Calculated properties

Within r²SCAN, ordered Ge0.5SiSn0.5C (Cm) is found to have an atomic volume of 15.2 Å³ per atom.

AuCu2AsSe2S2 (Cmm2) was studied in PET-OMat-S (machine-learned potential), where its atomic volume equals 21.8 Å³ per atom.

RbLaO2 (R-3m) was studied in GGA-PBE, where its atomic volume equals 20.2 Å³ per atom. Measurements on it find a volume of 19.82 Å³/atom (diffraction).

Within PET-OMat-S (machine-learned potential), ordered CoNiAs1.5P0.5 (Pmm2) is found to have an atomic volume of 13.6 Å³ per atom.

MgCdAlIn3S8 (R3m) was studied in PET-OMAD-S (machine-learned potential), where its atomic volume equals 21.6 Å³ per atom.

Within PET-OMat-S (machine-learned potential), In3GaSb4 (Pm) is found to have an atomic volume of 34.9 Å³ per atom.

Within GGA-PBEsol, Ca3La3CdPb (R-3m) is found to have an atomic volume of 31.3 Å³ per atom.

ordered Cd0.5Hg0.5S (R3m) was studied in Stillinger-Weber (force field), where its atomic volume equals 25.0 Å³ per atom.

Sc2AlInO6 (R3) was studied in MACE-MPA-0 (machine-learned potential), where its atomic volume equals 11.4 Å³ per atom.

Within PBE+D3(BJ), Mg2SiSe6S (R3) is found to have an atomic volume of 23.1 Å³ per atom.

Within GGA-PBE, Y2AlSi2 (Immm) is found to have an atomic volume of 20.4 Å³ per atom. When Y2AlSi2 (Immm) is measured, the volume is 20.17 Å³/atom (diffraction).

rock-salt TaC (Fm-3m) was studied in r²SCAN, where its atomic volume equals 11.1 Å³ per atom. As measured, it has a volume of 11.04 Å³/atom (diffraction).

Within AM05, zinc-blende Sn0.5Ge0.5 is found to have an atomic volume of 28.9 Å³ per atom.

Within PET-OMat-S+D3(BJ) (machine-learned potential), nickelous bromide (R-3m) is found to have an atomic volume of 22.9 Å³ per atom. As measured, it has a volume of 24.21 Å³/atom (diffraction).

Within AM05, In2Ga3AlN6 (Cm) is found to have an atomic volume of 12.7 Å³ per atom.

ordered In0.4Ga0.4Al0.2P (Cm) was studied in GFN1-xTB (tight binding), where its atomic volume equals 23.4 Å³ per atom.